DFT results

With SevenNet-0 (machine-learned potential), we obtain for trirutile-type MgTa2O6 (P = 16 GPa) a volume of 11 Å³ per atom. When MgTa2O6 (P42/mnm) at ambient pressure is measured, the volume is 11.38 Å³/atom (diffraction).

Calculations on TiV2NbS8 (Cmm2, no. 35) with LAK yield a density of states within about 0.4 eV of the Fermi level of 0.602 states/eV per atom.

Calculations on Cd3Be3S5Se (P3m1) (+2% uniaxial strain along [0001], other dimensions held) with r2SCAN yield a mean electron effective mass of 0.27 electron masses.

With PBEsol, we obtain for a sheet of MnFeP2Se6 an ionization potential of 4.9 eV.

Calculations on ordered PdTeSe0.5S0.5 (Pm, no. 6) with r2SCAN yield a density of states within about 0.2 eV of the Fermi level of 0.384 states/eV per atom.

Calculations on zeta′-Au5Sn with PBE yield a volume of 19 Å³ per atom. Measurements on it find a volume of 17.88 Å³/atom (diffraction).

Calculations on MoPt2-type VPt2 ((100) in-plane biaxial strain of +2.4%, no out-of-plane cell relaxation) with r2SCAN yield a mean distance to the nearest neighbour of 2.725 Å, a shortest distance from V to its first shell of neighbours of 2.725 Å and a longest distance from V to its first shell of neighbours of 2.923 Å.

Calculations on ordered Hf0.75Zr0.25O2 (Cmmm, no. 65) (P = 5 GPa) with r2SCAN yield a computed band gap of 4.0 eV.

With HSE06, we obtain for LaAlH6 (R-3m, no. 166) (biaxial ε∥ = -0.5%, (0001) plane) a computed band gap of 3.5 eV.

With r2SCAN, we obtain for RhCuAl2 (P4mm) (-2% biaxial strain in the (001) plane) a density of states within about 0.2 eV of the Fermi level of 0.380 states/eV per atom and a mean Fermi velocity of 5.158 10⁵ m/s.

With rigid-ion Morse (force field), we obtain for SnSiO4 (P2) (+1% biaxial strain in the (001) plane) an energy relative to the unstrained cell of 0.296 meV/atom and a mean in-plane stress, positive in tension of 0.288 GPa.

With SevenNet-0 (machine-learned potential), we obtain for KScNb2O6 (I-42m) a volume of 12 Å³ per atom.

With PET-MAD-S 1.6 (machine-learned potential), we obtain for BaHfGe2Cl (Cc, no. 9) (+2.4% [100] uniaxial strain) an energy relative to the unstrained cell of 2.461 meV/atom and a uniaxial stress, positive in tension of 1.301 GPa.

With rev-vdW-DF2, we obtain for ordered Sn0.5Ge0.5S0.5Se0.5 (Pm, no. 6) (biaxial ε∥ = -2%, (001) plane) a hole mass (harmonic mean over directions) of 0.403 m_e, an energy relative to the unstrained cell of 5.869 meV/atom and a mean in-plane stress, positive in tension of -1.934 GPa.

With PBE, we obtain for Ga2NP (P3m1) a formation energy of -0.2 eV per atom.

With PBE0, we obtain for CrSBr (Pmmn) (spins ferromagnetic) a net magnetic moment of 1.0 μB per atom. Experimentally, CrSBr (orthorhombic layered van der Waals, Pmmn) has a saturation moment per atom of 0.9167 μB (single crystal, in a saturating field, magnetization).

With r2SCAN, we obtain for Sc4InN5 (Immm) a computed smallest direct gap of 1.217 eV.

Calculations on FeSi-type RuSi with MACE-MPA-0 (machine-learned potential) yield a volume of 13 Å³ per atom.

With HSE06@PBE, we obtain for hexagonal ZnTe (P63mc, no. 186) a computed band gap of 2.2 eV. In the lab, ZnTe (P63mc) shows a band gap of 2.3 eV (nanostructure, micro-photoluminescence of single nanowires at room temperature).

With rev-vdW-DF2, we obtain for Al2CTe (R3m, no. 160) an elastic constant C44 of 22.91 GPa.

Calculations on WTiMo2Te8 (Pmm2) with optB88-vdW yield a formation energy of -0.2 eV per atom.

Calculations on Nb2Co2CuAg (Pmma, no. 51) (+1.5% shear, axes [100] and [010]) with PET-OMat-S (machine-learned potential) yield an energy relative to the unstrained cell of 0.685 meV/atom and a shear stress of 1.013 GPa.

Calculations on LaYAl2O6 (I-42m, no. 121) (+1.6% strain along the [100] axis, no transverse cell relaxation) with PBEsol yield a mean distance to the nearest neighbour of 2.000 Å, a shortest distance from Y to its first shell of neighbours of 2.334 Å and a longest distance from Y to its first shell of neighbours of 2.673 Å.

Calculations on GaSb (I-4m2, no. 119) with PW91 yield a density of states within about 0.2 eV of the Fermi level of 0.389 states/eV per atom and a mean Fermi velocity of 12.06 10⁵ m/s.

With LDA, we obtain for TaNbO5 (Pmn21, no. 31) (biaxial ε∥ = +3%, (001) plane) a volume of 14 Å³ per atom.

Calculations on TiVO4 (I-4m2, no. 119) with r2SCAN yield a density of states within about 0.2 eV of the Fermi level of 0.504 states/eV per atom, a spin polarisation near the Fermi level of 99.91 % and a largest spin moment on one atom of 1.032 μB.

Calculations on CuCr4VS8 (F-43m, no. 216) with PBE (remark: not the ground state) yield a largest spin moment on one atom of 2.835 μB.

Calculations on tetragonal LaC2 (+1.6% [001] uniaxial strain) with WC yield a lowest optical phonon at the zone centre (negative if imaginary) of 301.3 cm⁻¹.

With PBE, we obtain for ordered In0.25Sc0.5Al0.25N (P-4m2, no. 115) (-2.25% [100] uniaxial strain) a hole mass (harmonic mean over directions) of 1.056 m_e, an energy relative to the unstrained cell of 3.478 meV/atom and a uniaxial stress, positive in tension of -3.580 GPa.

With PBE, we obtain for rock-salt HfC (Fm-3m, no. 225) (-3% [001] uniaxial strain) a volume of 12 Å³ per atom.

With LAK, we obtain for Nb4RuAlC2 (P-3m1, no. 164) (+6.75% shear, axes [0001] and [11-20]) a computed band gap of 0.0 eV.

Calculations on ordered Ga0.5Al0.5N (R-3m, no. 166) with PBE yield a static dielectric constant of 34.